monoclinic TaRbO3 by r2SCAN → B_0 76 GPa
cubic Al3Mn (Pm-3m, cubic) by r2SCAN → B_0 93 GPa
monoclinic SnHgAg2SeS3 (Cm, monoclinic) by r2SCAN+rVV10 → B_0 51 GPa
monoclinic W2AgTmO8 (C2/m, monoclinic) by r2SCAN → B_0 124 GPa
tetragonal ordered Hf0.25Zr0.75O2 (I-42m, tetragonal) by r2SCAN → B_0 190 GPa
Mn3Pd7 (C2/m) by r2SCAN → B_0 157 GPa
orthorhombic Rb2S (Pnma, orthorhombic) by r2SCAN → B_0 17 GPa
ZnSnSbP (Cc) by r2SCAN+rVV10 → B_0 61 GPa
monoclinic TbRb3I6 (C2, monoclinic) by r2SCAN+rVV10 → B_0 7 GPa
tetragonal In4AuNi (P4/mmm, tetragonal) by r2SCAN → B_0 85 GPa
orthorhombic La4N3H (Cmmm, orthorhombic) by r2SCAN → B_0 101 GPa
monoclinic GaCdAgTe3 (Cm, monoclinic) by r2SCAN → B_0 43 GPa
orthorhombic CuPdSr (Pnma, orthorhombic) by r2SCAN → B_0 61 GPa
triclinic Zr3Ho4O12 (P-1, triclinic) by r2SCAN+rVV10 → B_0 179 GPa
Sr2SnO4 (Imma) by r2SCAN → B_0 98 GPa; vs experiment: Sr2SnO4 (I4/mmm): bulk modulus = 122 GPa (powder, synchrotron XRD in a diamond anvil cell)
orthorhombic OsCo (Pmma, orthorhombic) by r2SCAN → B_0 299 GPa
triclinic Li3V2H2P4O16 (P1, triclinic) by r2SCAN+U → B_0 96 GPa
Na2FeF5 (C2/c) by r2SCAN+U → B_0 50 GPa
rhombohedral Al3Sc4Li (R-3m, rhombohedral) by r2SCAN → B_0 70 GPa
hexagonal Ga16Au10Na5 (P6_3/m, hexagonal) by r2SCAN → B_0 71 GPa
calcium ferrite (Fe2CaO4) by r2SCAN → B_0 178 GPa; vs experiment: bulk modulus = 159 GPa (single crystal, single-crystal X-ray diffraction under pressure)
orthorhombic HfGe (Pnma, orthorhombic) by r2SCAN → B_0 137 GPa
hexagonal SrBi2O7B2 (P6_3/m, hexagonal) by r2SCAN+rVV10 → B_0 82 GPa
trigonal Bi2AuNi (P-3m1, trigonal) by LDA → B_0 105 GPa